At the HSE06 level, rock-salt TmAs [Fm-3m] shows a cell volume per atom of 23 A^3/atom. Measurements on it find a volume of 23.28 Å³/atom (diffraction).
At the vdW-DF3-opt2 level, Pb4B2O10S [P2_1/c] shows a cell volume per atom of 15 A^3/atom. As measured, it has a volume of 14.55 Å³/atom (294 K, diffraction).
According to rVV10, half-Heusler NiTiSb has a cell volume per atom of 18 A^3/atom. Measurements on it find a volume of 16.92 Å³/atom (diffraction).
According to LAK, Cr2FeO4 [Fd-3m] has a cell volume per atom of 11 A^3/atom. Measurements on it find a volume of 10.50 Å³/atom (diffraction).
At the LAK level, calcite-type VBO3 shows a cell volume per atom of 9 A^3/atom. Measurements on it find a volume of 8.64 Å³/atom (diffraction).
At the optB86b-vdW level, α-GeS shows a cell volume per atom of 21 A^3/atom. As measured, it has a volume of 20.54 Å³/atom (diffraction).
According to PBE, Pb3B3O10N [Pnma] has a cell volume per atom of 15 A^3/atom. When it is measured, the volume is 13.46 Å³/atom (293 K, diffraction).
At the rVV10 level, Mn5Si3-type Zr5Si3 shows a cell volume per atom of 20 A^3/atom. Experiment gives Zr5Si3 (P63/mcm) a volume of 18.71 Å³/atom (diffraction).